Calculated properties

Formula, Space group, System, Theory, Remark, Result, experimental value
pristine RuAl(110), -, "C atom (bonded to 3 H and C; C-C 1.53 Å; one of 2 alike) of intact adsorbed GaEt3, coverage 1.00 × 10¹⁴ cm⁻²", r2SCAN ΔSCF on r2SCAN+rVV10 geometries, "not checked against measurements; partly dissociated, with a bond stretched by over 18%; at best metastable, as a reacted form is lower", "ΔBE (C 1s, adsorbate-free surface WF added) vs. C bonded to 3 H and C in TEGa gas -1.02 eV; initial-state part of the C 1s shift (relative to C bonded to 3 H and C in gaseous GaEt3, after adding the adsorbate-free surface's work function) 1.01 eV; final-state (screening) part of the C 1s shift (relative to C bonded to 3 H and C in gaseous GaEt3, after adding the adsorbate-free surface's work function) -2.03 eV", -
aqueous-phase oxidation by the HO2⁻ anion of the Ge–H bond in SiGe modeled as a Ge(SiH3)2(OH)–H cluster, -, "3 more waters included explicitly, 1 mol dm⁻³ etchant, oxidation proceeds stepwise", ωB97M-V/SMD//B3LYP-D4, "this method missed its lab check; probably too high, as this functional overestimates saddles with a long O-O bond; ωB97M-V's barriers for Ge and SiGe are far above those from measured etch rates", "activation free energy at 25 °C (largest rise from the reactants or any earlier minimum) 115.9 kJ mol⁻¹; log10 of the per-bond transition state theory rate in s⁻¹ at 25 °C in 1 M etchant -7.5; common logarithm of the per-bond second-order rate constant k2 in L mol⁻¹ s⁻¹ (Eyring theory, 25 °C, infinite dilution) -7.5", -
"monoclinic Hf0.5Zr0.5O2 (P21/c) alloyed with Ge and Ti at 3.12% and 3.12% of the metal sites, respectively", -, "fully relaxed, single Hf15Zr15GeTiO64 SQS", r2SCAN+rVV10, not checked against measurements, average high-frequency dielectric constant ε∞ 4.78, -
Heusler Au2ScAl, -, -, RPBE, the lattice has imaginary phonons at 295 K in one or more functionals, length of lattice vector a 6.6541 Å, a = 6.53 Å
gas-phase dissociative electron attachment e⁻ + tBuSH → (CH3)2CSH + CH3⁻, -, parent molecule: tert-butanethiol, CCSD(T)//ωB97X-D3(BJ), not checked against measurements, thermochemical onset at 0 K 3.49 eV, -
Si_i (intralayer) in free-standing monolayer 2H-MoTe2, -, -, dielectric-dependent range-separated hybrid r2SCAN, the defect holds the carrier little better than the perfect sheet does; a charge is only barely stable; such values missed their lab check, (-/0) level relative to the valence band maximum 1.78 eV; (-/0) level's depth below the conduction band minimum 0.13 eV; vacuum-referenced (0/-1) charge transition level -3.62 eV, -
amorphous SiO2 surface at a coverage of 4.1 Si-CH3 groups per nm², -, "C atom (in CH2O2; bonded to H and 2 O, and to C of the surface) of reacted HCOOH (turned into C2H5O2 (with CH3 from the slab, on Si)), coverage 0.69 × 10¹⁴ cm⁻²", PBEsol ΔSCF on r2SCAN+rVV10 geometries, "not checked against measurements; one small patch, and a learned potential made the glass; other products may be lower", C 1s XPS peak shift on the binding-energy scale (zero at C bonded to H and 2 O in gas-phase HCOOH) -2.43 eV, -
amorphous In-Ga-Zn-O (In:Ga:Zn = 3:2:1), -, "H atom (no metal; nearest O at 2.77 and 2.83 Å; H at 0.766 Å) at an O vacancy holding two H (charge +1; as H2; the missing O was bonded to 2 In, 1 Ga and 1 Zn; nearest metals Ga at 2.0 Å, Zn at 2.6 Å, In at 2.8 Å, In at 3.1 Å and In at 3.6 Å)", HSE06 on r2SCAN geometries, a learned potential made the glass; it may ionize in a larger cell; this form is never the stable one in HSE06, atomic s spin population ρs in the PAW sphere -0.007 electrons, -
trigonal Te, P3121, carbon interstitial (C_i), r2SCAN+rVV10, -, "net atomic charge of C from Bader analysis, defect charge state +2 -1.12 e; net atomic charge of C from Bader analysis, defect charge state +1 -1.13 e; net atomic charge of C from Bader analysis, defect charge state 0 -1.17 e; net atomic charge of C from Bader analysis, defect charge state -1 -1.07 e; net atomic charge of C from Bader analysis, defect charge state -2 -1.16 e", -
"atomic H adsorbed on TiN(111), with a full layer of O in the places of the next N, and H on one O in three", -, coverage of 1.08 × 10¹⁴ cm⁻², RPBE, "not checked against measurements; an idealized termination; at best metastable, as a reacted form is lower in r2SCAN+rVV10", adsorbate binding energy Eb (more negative = stronger binding) -1.70 eV; adsorption energy relative to ½ H2 0.59 eV, -
Al at a Ni site of the [1-10] Σ9 (221) symmetric tilt grain boundary in NiAl with the CsCl structure, -, "substitutional at Ni, d = 2.7 Å from the GB plane, antisite coverage 1 per 0.74 nm²", r²SCAN, not checked against measurements, E_seg relative to a substitutional site in bulk NiAl (negative if bound) -0.65 eV, -
BHF(a) → BH(a) + F(a) on the Ir(111) facet, -, -, RPBE//rev-vdW-DF2, not checked against measurements, ΔE of reaction with adsorbates at infinite separation 0.56 eV, -